DFT results

According to DFT-LDA, PdZrS4 (space group No. 10) (-1.2% biaxial strain in the (100) plane) (remark: doubtful: the gap is so narrow that the bands may be crossed or inverted) has a calculated Eg (direct) of 0.363 eV.

According to GGA-PBEsol, ordered Zr0.75Ti0.25S2 (space group No. 25) has a hole conductivity effective mass (directional harmonic mean) of 0.400 mₑ.

At the GGA-PBEsol level, HgK2O2 (space group No. 139) (+1% uniaxial strain along [110]) shows a volume per atom of 21.3 Å³/atom. In experiments on unstrained HgK2O2 (I4/mmm), the volume is 21.47 Å³/atom (diffraction).

According to rev-vdW-DF2, GeSb2Te4 (space group No. 160) has a ΔEf of -0.11 eV/atom. Experiment gives GeSb2Te4 (layered tetradymite-like, R-3m) a formation enthalpy of -0.1172 eV/atom (298 K, silver-saturated, extrapolated from 455-505 K, EMF of galvanic cells).

According to GGA-PBE, cubic VSrO3 (space group No. 221) (-1% biaxial strain in the (110) plane) has a density of states within about 0.2 eV of the Fermi energy of 0.337 states/eV per atom, a total energy per atom referenced to zero strain of 2.857 meV per atom and an average in-plane stress (σxx + σyy)/2 (tensile > 0) of -3.755 GPa.

According to GGA-PBEsol, AlFeLa2O6 (space group No. 123) (remark: doubtful) has a net magnetic moment μ of 0.23 Bohr magnetons per atom.

According to r²SCAN, ordered Mg0.6Zn0.4O (space group No. 166) has an average electron effective mass of 0.36 mₑ.

According to GGA-PBE, GaIn2P2Sb (space group No. 107) has a volume per atom of 22.9 Å³/atom.